GaBAs2 (Fmm2), neutral As-on-Ga antisite (site 2 of 2), 32-atom cell, from the pure elements / DFT (r2SCAN) / formation energy E$_f$: 2.1 eV
YMnAu4 (P4/mmm) / DFT (r2SCAN) / electronic DOS in a window of about ±0.2 eV centered on the Fermi energy: 0.307 states/eV per atom / spin polarization P close to the Fermi level: -9.72 % / largest local spin magnetic moment μ$_{spin}$: 4.335 μ_B
CuPdSr$_3$ (P2$_1$/m), (100) surface, t$_{film}$ = 14.1 Å / hybrid DFT (HSE06) / work function: 3.0 eV
BaCu2Te2 (Pnma), (010) surface, 4.4 Å film / DFT (LDA) (remark: doubtful: it includes the strain energy of another functional's geometry) / γ$_{surf}$: 0.6 J m-2
CoLa$_2$Si (R3m), (11-20) surface, t$_{film}$ = 8.1 Å / hybrid DFT (HSE06) / electron affinity χ: 2.9 eV
AlNb$_{14}$Ti (P4/mmm), neutral Nb vacancy (site 1 of 5), 32-atom cell, chemical potentials of the pure elements / DFT (PBEsol) / formation energy E$_f$: 2.6 eV
InFe$_2$Zr$_2$ (P4/mbm), substitutional W on the Zr site, 1 of 12 replaced / DFT (r2SCAN) / electronic DOS in a window of about ±0.4 eV centered on the Fermi energy: 0.696 states/eV per atom / spin polarization P close to the Fermi level: -10.64 % / total spin moment per cell: 19.54 μ_B / largest local spin magnetic moment μ$_{spin}$: 2.218 μ_B
WAs2 (C2/m), Br substituting for As (6-fold site), 1 in 24 / hybrid DFT (HSE06) / electronic DOS in a window of about ±0.4 eV centered on the Fermi energy: 0.305 states/eV per atom
Au$_3$Nb$_2$ (I4/mmm) / DFT (r2SCAN) (remark: without LO-TO splitting) / highest phonon wavenumber at q = 0 (without LO–TO splitting): 200 1/cm
Pt$_2$IrCr (P4/mmm), substitutional Ga on the Pt site, 1 of 16 replaced / PBEsol+DMFT / maximum long-time d-shell magnetic moment in the paramagnetic phase: 2.895 μ_B / largest instantaneous d-shell magnetic moment: 3.321 μ_B
ScZrRh2 (P4/mmm), Ti substituting for Sc, 1 in 8 / DFT (r2SCAN) / unit-cell parameter a: 4.628 Å / c lattice constant: 3.186 Å / ⟨d⟩ from the doped site to its 8 NNs: 2.730 Å / lattice volume change on a per-atom basis: -0.591 %
NiCuIn3 (P3m1), neutral Cu-on-Ni antisite, 30-atom cell, from the pure elements / DFT (PBEsol) / formation energy E$_f$: 0.7 eV
CdHg3ZnSe5 (Imm2), Cl substituting for Se (site 4 of 5), 1 in 15 / DFT (r2SCAN) / calculated E$_{gap}$ (HOMO-LUMO): 0.000 eV
SnNiIr$_7$Ge$_3$ (Cm) / HSEsol / electronic DOS in a window of about ±0.4 eV centered on the Fermi energy: 0.398 states/eV per atom
U4ReOsAl6 (P-3m1) / SevenNet-0 (machine-learned potential) (remark: doubtful: the cell and its end members may not have kept one structure) / ΔH$_{mix}$ relative to U$_2$OsAl$_3$ (P63/mmc) and U$_2$ReAl$_3$ (P63/mmc): 1.944 meV/atom
CrHf$_4$N$_3$ (P6$_3$/mmc), substitutional Ti on the Hf site (3-fold site), 12.5% Ti doping / HSE12s / total spin moment per cell: 6.382 μ_B / largest local spin magnetic moment μ$_{spin}$: 3.724 μ_B
tin selenide (SnSe) (I4/m), substitutional Al on the Sn site, 1 of 12 replaced / DFT (LDA) / calculated maximum gap around the Fermi energy: 0.848 eV / calculated E$_{gap}$ (HOMO-LUMO): 0.000 eV [lab value: undoped SnSe (orthorhombic, Pnma): band gap 0.9 eV]
KIO2F2 (Pca21) / hybrid DFT (HSE06) / unit-cell parameter a: 8.513 Å / unit-cell parameter b: 6.034 Å / c lattice constant: 8.543 Å / mass density: 3.572 g/cm³ / mean distance to the closest neighbouring atom: 2.003 Å / min. internuclear distance: 1.773 Å [lab value: a = 8.394 Å (on the paper's own axes)]
PtSnSe$_4$ (P-3m1), substitutional Al on the Pt site, 12.5% Al doping / r²SCAN+D3(BJ) / unit-cell parameter a: 3.768 Å / c lattice constant: 22.90 Å / ⟨d⟩ from the doped site to its 6 NNs: 2.567 Å / lattice volume change on a per-atom basis: -0.216 %
H$_3$CdSI$_3$ (P1) / HSE06+D3 / calculated band gap: 3.3 eV
SnGeSeTe (Cc), (010) surface, t$_{film}$ = 12.6 Å / hybrid DFT (HSE06) / calculated band gap: 0.9 eV
AlZn$_2$BaGe (I4mm) / MACE-MPA-0 (machine-learned potential) / volume per atom: 23 A^3/atom
Nb$_2$Ta$_2$Li$_3$CsS$_{12}$ (C2/m) / PBE0 (remark: doubtful: it includes the strain energy of another functional's geometry) / ΔH$_{mix}$ relative to CsLi$_3$Ta$_4$S$_{12}$ (Im-3) and CsLi$_3$Nb$_4$S$_{12}$ (Im-3): -0.270 meV/atom
SnAg$_2$Ba$_5$ (Fmmm), neutral Ba vacancy (site 1 of 3), supercell of 32 atoms / DFT (r2SCAN) / electronic DOS in a window of about ±0.4 eV centered on the Fermi energy: 0.865 states/eV per atom
Al$_4$NP$_2$As (Pmm2), neutral N vacancy, supercell of 32 atoms / DFT (r2SCAN) / mean outward NN displacement Δr around the defect: 0.135 Å / greatest distance moved by any host atom: 0.230 Å
La2Pd4Ge3As (P4mm), neutral As-on-Ge antisite (site 3 of 3), 30-atom cell, from the pure elements / DFT (PBEsol) / formation energy E$_f$: -0.1 eV
Ir$_3$ZrY$_2$ (P6$_3$/mmc), (10-10) surface, t$_{film}$ = 4.9 Å / DFT (PBEsol) / work function: 3.4 eV
RbCsGeCl$_3$Br (Amm2) / PET-OMAD-S (machine-learned potential) / formation energy from the elements: -1.5 eV/atom
Sc2Te3 (Immm), neutral F interstitial, 45-atom cell, Te-rich / DFT (PBEsol) (remark: doubtful) / formation energy E$_f$: -2.7 eV
tetragonal zircon bismuth vanadate, (100) surface, t$_{film}$ = 3.7 Å / HISS+SOC / ionization potential: 8.7 eV
GaZnFe$_4$ (C2/m), (010) surface, t$_{film}$ = 8.1 Å / hybrid DFT (HSE06) / work function: 4.6 eV
Nb2Ru6B (Fm-3m), (111) surface, 9.1 Å film / hybrid DFT (HSE06) / work function: 4.8 eV